DFT results

According to HSE06@PBE, orthorhombic Al$_{2}$As$_{3}$Ga$_{3}$Sb$_{2}$ [Imm2] has a computed E$_{gap}$ of 0.99 eV. According to DFT (PBE), Ga3AlN4 [P3m1] has a computed E$_{gap}$ of 2.14 eV. When Al0.25Ga0.75N (alloy) is measured, the optical gap is 4.2 eV (film, nanostructure, 10 K, approximate absorption edge, waveguide layer in GaN quantum dot heterostructure, photoluminescence excitation). At the HSEsol level, tetragonal Ba$_{2}$O$_{6}$ScTa [P4/mmm] (P4/mmm-ordered, unlike-pair fraction 67%) shows a computed E$_{gap}$ of 4.30 eV. Experimentally, Ba2O6ScTa (Fm-3m) has a band gap of 4.66 eV (powder, diffuse reflectance). At the DFT (PBE) level, BaCaO6Ti2 [No. 123] (uniaxially strained by +2% along [001], zero transverse strain) shows a computed E$_{gap}$ of 1.76 eV. According to DFT-LDA, tetragonal CdFSbSr [P4/nmm] has a computed E$_{gap}$ of 0.83 eV. At the HSE06@PBE level, trigonal ordered SnS$_{1.5}$Se$_{0.5}$ [P3m1] ((0001)-plane biaxial strain: -0.75%) shows a computed E$_{gap}$ of 1.13 eV. At the PBEsol0 level, alpha-GeTe [R3m] (pressurized to 1.5 GPa) (remark: doubtful: the k-points may have missed a band edge, or a crossing of bands) shows a computed E$_{gap}$ of 1.18 eV. In experiments on GeTe (R3m) at ambient pressure, the optical gap is 0.8 eV (crystalline, approximate absorption edge, probably Burstein-shifted above the true gap). At the PBE0@PBE level, tetragonal Hf$_{2}$O$_{9}$Sr$_{3}$Zr [P4/mmm] (under biaxial strain of +3% in the (001) plane, other dimensions fixed) shows a computed E$_{gap}$ of 5.89 eV. According to GFN1-xTB (tight binding), monoclinic ordered W$_{0.2}$Mo$_{0.8}$S$_{2}$ [Cm] ((100)-plane biaxial strain: +1%) has a computed E$_{gap}$ of 1.12 eV. When W0.2Mo0.8S2 (alloy, P63/mmc) is measured, the optical gap is 1.82 eV (monolayer, PL emission energy, photoluminescence). According to HSE06@PBE, CdTeMoO6 [P-421m, No. 113] ((001) biaxial strain, ε = -3%) has a computed E$_{gap}$ of 4.35 eV. Measurements on unstrained CdTeMoO6 (tetragonal, P-421m) find a band gap of 3.59 eV. At the PBE0 level, Cu2HgSiTe4 [Ama2] shows a computed E$_{gap}$ of 1.48 eV. At the HSE06 hybrid DFT level, monoclinic Pb$_{4}$Se$_{3}$SnTe$_{2}$ [Cm] shows a computed E$_{gap}$ of 0.78 eV. According to HSEsol, Li2H6SeSO10 [P1] (+1.6% biaxial strain in the (010) plane, other dimensions held) has a computed E$_{gap}$ of 6.02 eV. At the r2SCAN meta-GGA level, rhombohedral ordered Ca$_{0.25}$Ba$_{0.75}$O$_{2}$ [R$\bar{3}$] shows a computed E$_{gap}$ of 3.10 eV. At the r2SCAN meta-GGA level, monoclinic Ga$_{3}$N$_{6}$Sc$_{2}$Y [Cm] (lattice fixed to that of YSc$_{2}$In$_{3}$N$_{6}$) shows a computed E$_{gap}$ of 1.86 eV. At the WC level, 1:2 ordered perovskite Ba$_{3}$CoO$_{9}$Ta$_{2}$ shows a computed E$_{gap}$ of 0.00 eV.